At the r²SCAN level, sodium iodate (space group R3m) shows a ΔE<sub>f</sub> of -0.91 eV per atom. Measurements on NaIO3 (Pnma) find a formation enthalpy of -481.79 kJ/mol (298 K).
At the HSE level, Mn<sub>2</sub>La<sub>2</sub>O<sub>3</sub>Se<sub>2</sub> (space group I4/mmm) shows a unit-cell parameter a of 4.119 Å, a c-axis lattice parameter of 19.16 Å, a crystal density of 6.065 g cm⁻³ and an average distance from each atom to its closest neighbor of 2.368 Å. Experiment gives it a = 4.139 Å (powder, 295 K, combined X-ray and neutron Rietveld refinement).
At the GGA-PBEsol level, AlInPSb (space group Cm) (remark: doubtful) shows a m<sub>h</sub>* (harmonic average over directions) of 0.147 m_e.
According to r²SCAN, MAX-phase GaV<sub>2</sub>C has a unit-cell parameter a of 2.917 Å, a c-axis lattice parameter of 12.79 Å, a crystal density of 6.471 g cm⁻³ and an average distance from each atom to its closest neighbor of 2.180 Å. Experimentally, it has a = 2.93, c = 12.84 Å (MAX phase) and a density of 6.39 g/cm³ (theoretical density from lattice parameters).
At the HSE level, InVAsF<sub>6</sub> (space group P3) (in the VInSbF<sub>6</sub> lattice) (remark: doubtful: it relaxed to a cell whose proportions differ from the given one's by over 8%) shows a minimum optical phonon frequency ω<sub>min</sub> at the Γ point (imaginary modes negative) of 79.42 cm-1.
At the GGA-PBEsol level, Lu<sub>2</sub>B<sub>2</sub>O<sub>4</sub>SeS (space group Cm) shows an average volume per atom of 17.7 A^3/atom.
At the GGA-PBEsol level, LiNa<sub>3</sub>Te<sub>2</sub> (space group P-4m2) shows a ΔE<sub>f</sub> of -0.90 eV per atom.
At the PET-MAD-S 1.6 (machine-learned potential) level, AgPd<sub>2</sub>W (space group P4/mmm) shows a ΔE<sub>f</sub> of -0.01 eV per atom.
At the LAK level, W<sub>2</sub>Ti<sub>3</sub> (space group R-3m) shows a near-Fermi-level density of states (DOS, window half-width ≈ 0.2 eV) of 0.898 states/eV per atom.
According to HSE, AuPtPd<sub>2</sub> (space group P4/mmm) has a calculated band gap E<sub>g</sub> of 0.00 eV.
According to GGA-PBEsol, Al<sub>5</sub>N<sub>2</sub>P<sub>3</sub> (space group R3m) (in the Al<sub>5</sub>N<sub>2</sub>As<sub>3</sub> lattice) has a minimum optical phonon frequency ω<sub>min</sub> at the Γ point (imaginary modes negative) of 77.93 cm-1.
At the HSE12 level, rock-salt PbSe (space group Fm-3m) (+1.2% biaxial strain in the (110) plane) shows an average volume per atom of 29.8 A^3/atom. Experiment gives unstrained PbSe (Fm-3m) a volume of 28.71 Å³/atom (diffraction).